Compound, Space group, System, Method, Result, experiment
L12 Ni3Ge, Pm-3m, -, r2SCAN-L, density of states N(E) averaged over approximately E_F ± 0.2 eV 0.617 states/eV per atom; mean Fermi speed 1.432 10⁵ m/s, -
MgHg2Zn3S6, P3m1, -, GGA-PBEsol, volume per atom 21.7 Å^3/atom, -
Pd2B, Pnnm, -1.2% biaxial strain in the (100) plane, r²SCAN, volume per atom 12.6 Å^3/atom, unstrained Pd2B (Pnnm): volume = 12.47 Å³/atom (diffraction)
BaZn2, P6/mmm, -, GGA-PBEsol, product of resistivity and electron mean free path along the c direction 13.32 10⁻¹⁶ Ω m², -